[r²SCAN] O₄Pb₂Si (I4/mmm, No. 139): volume = 13.0 Å³ per atom; vs experiment: O4Pb2Si (C2): volume 16.01 Å³/atom (diffraction)